First-principles data

With PET-OMat-S (machine-learned potential), we obtain for BaSrHfSnO6 (F-43m, #216) (-0.75% uniaxial strain along [110]) an atomic volume of 14.3 A^3/atom.
With DFT (PBE), we obtain for PdO2 (P42/mnm) an atomic volume of 11.1 A^3/atom.
As measured, unstrained SrH2 (Pnma) has a volume of 14.93 Å³/atom (293 K, diffraction). With DFT (PBE), we obtain for cotunnite-type SrH2 (-2.4% biaxial strain in the (001) plane) an atomic volume of 14.5 A^3/atom.
Calculations on MgYAuSn (F-43m, #216) with DFT (PBE) yield an atomic volume of 22.9 A^3/atom.
With DFT-LDA, we obtain for OsIrSe4 (P2/m, #10) (at 2 GPa) an atomic volume of 19.2 A^3/atom.
With PBE+U, we obtain for RbNaMnO3 (Cmcm) an atomic volume of 14.9 A^3/atom.
Calculations on MgCd2S3 (P63mc, #186) (-1% biaxial strain in the (10-10) plane) with DFT (r2SCAN) yield an atomic volume of 24.3 A^3/atom.
With DFT-LDA, we obtain for SnPbSi6 (R3m, #160) an atomic volume of 23.4 A^3/atom.
With SevenNet-l3i5+D3(BJ) (machine-learned potential), we obtain for Sr3In3Si2TaO14 (P321, #150) an atomic volume of 14.6 A^3/atom.
When unstrained InGaO3 (P63/mmc) is measured, the volume is 11.42 Å³/atom (diffraction). Calculations on hexagonal InGaO3 (P63/mmc) (-1.5% uniaxial strain along [0001]) with DFT (PBEsol) yield an atomic volume of 11.5 A^3/atom.
As measured, unstrained SiO2 (C2221) has a volume of 15.08 Å³/atom (diffraction). Calculations on SiO2 (C2221, #20) (-1.5% biaxial strain in the (100) plane) with Vashishta (force field) yield an atomic volume of 14.0 A^3/atom.
Calculations on Cd2STe (P3m1) (+1.5% biaxial strain in the (0001) plane) with SCAN yield an atomic volume of 30.4 A^3/atom.
With DFT (PBE), we obtain for CaS3 (Pmm2) (at 2 GPa) (remark: doubtful: the k-mesh, or the interpolation on it, may be too coarse) an atomic volume of 21.3 A^3/atom.
With DFT (PBEsol), we obtain for In3N2As (Imm2, #44) (+1% biaxial strain in the (001) plane) an atomic volume of 19.0 A^3/atom.
When Ta2O5 (Pmmm) is measured, the volume is 12.73 Å³/atom (diffraction). With DFT (PBE), we obtain for Ta2O5 (Cmmm, #65) an atomic volume of 13.8 A^3/atom.
Calculations on NiCuAl3 (P-3m1, #164) with SevenNet-l3i5 (machine-learned potential) yield an atomic volume of 14.4 A^3/atom.
With GFN1-xTB (tight binding), we obtain for AlB7As8 (Pmm2, #25) (remark: doubtful: it relaxed to a cell whose proportions differ from the given one's by over 8%) an atomic volume of 17.4 A^3/atom.
With SevenNet-l3i5 (machine-learned potential), we obtain for Ge5S3Te2 (R-3m, #166) an atomic volume of 22.9 A^3/atom.
Experimentally, GeTe (Fm-3m) has a volume of 27.16 Å³/atom (diffraction). With DFT-LDA, we obtain for γ-GeTe (Pnma) (remark: doubtful) an atomic volume of 26.0 A^3/atom.
With PW91, we obtain for GaBAsSb (Immm, #71) an atomic volume of 19.6 A^3/atom.
With DFT-LDA, we obtain for InGaSb2 (P3m1, #156) an atomic volume of 30.7 A^3/atom.
Calculations on Tl2InI3 (Cmmm) (at 4.5 GPa) with DFT-LDA yield an atomic volume of 29.5 A^3/atom.
With SevenNet-l3i5+D3(BJ) (machine-learned potential), we obtain for Al2SeS (P-6m2, #187) (at 1 GPa) an atomic volume of 22.0 A^3/atom.
Calculations on Li2LaAl (Fm-3m, #225) with DFT (PBE) yield an atomic volume of 21.3 A^3/atom.
Calculations on NiCu5 (C2/m) with vdW-DF yield an atomic volume of 12.4 A^3/atom.
With DFT (r2SCAN), we obtain for Mg2In2O5 (P63/mmc, #194) (+1% biaxial strain in the (11-20) plane) an atomic volume of 13.1 A^3/atom.
Calculations on SnSiO4 (P63, #173) with DFT (PBEsol) yield an atomic volume of 19.2 A^3/atom.
Calculations on Ga2SeS (P-6m2, #187) (-1.5% biaxial strain in the (0001) plane) with DFT-LDA yield an atomic volume of 21.8 A^3/atom.
Calculations on IrCu2Al6 (P2/m, #10) (at 12 GPa) with DFT (PBEsol) yield an atomic volume of 14.9 A^3/atom.
With DFT (r2SCAN), we obtain for Ba4Y2ScGaSe10 (Cm, #8) an atomic volume of 29.6 A^3/atom.
Calculations on Hf2SiGeO8 (Imm2, #44) with LAK yield an atomic volume of 10.7 A^3/atom.
Calculations on AlP2 (P6/mmm) with DFT (PBE) yield an atomic volume of 15.8 A^3/atom.